compound  symmetry  case  experiment  functional  result
wurtzite SiGe  P63mc  at 6 GPa  -  r2SCAN  volume 20.0 Å³ per atom
ZnHg$_{4}$S$_{4}$Te  I$\bar{4}$, no. 82  -  -  HSE06  lowest optical phonon at the zone centre (negative if imaginary) 26.92 cm⁻¹
VPbO$_{2}$  R$\bar{3}$m, no. 166  [1$\bar{1}$00] axis strained uniaxially by +2%  -  PBEsol+DMFT  largest lasting moment of a d shell in the paramagnet 1.949 μB; largest instantaneous moment of a d shell 2.167 μB
Hf3TiP4  P3m1  -  -  PBEsol  calculated band gap 0.00 eV
BaPdSiGe2  Fmm2  -  -  r2SCAN  volume 21.1 Å³ per atom
In2AsSb  I-42d  -  InAs0.50Sb0.50 (alloy, zinc blende, F-43m): band gap 0.11 eV (film, 5 K, magneto-infrared transmission)  PBEsol  calculated band gap 0.00 eV
cubic perovskite strontium ferrate(IV)  Pm$\bar{3}$m, no. 221  -  -  HISS  volume 11.2 Å³ per atom
In$_{4}$BSb$_{5}$  R3m, no. 160  -  -  PBEsol  density of states within about 0.2 eV of the Fermi level 0.099 states/eV per atom; shear modulus (Hill average) 20.46 GPa; Young's modulus (Hill average) 53.64 GPa; elastic constant C11 70.89 GPa; elastic constant C12 34.29 GPa; elastic constant C13 29.67 GPa
Ba$_{2}$Mg$_{2}$SeS$_{3}$  Pmm2, no. 25  [001] axis strained uniaxially by +1%  -  PBEsol  static permittivity 14.1
Mg$_{3}$Zn$_{3}$Se$_{4}$Te$_{2}$  P3m1, no. 156  -  -  r2SCAN+rVV10  mean electron mass 0.20 electron masses
TiSi$_{2}$C$_{3}$  P3m1, no. 156  -  -  MS0  energy of formation -0.12 eV per atom
MgAg$_{2}$PbS$_{4}$  P$\bar{4}$2m, no. 111  -  -  r2SCAN  volume 24.6 Å³ per atom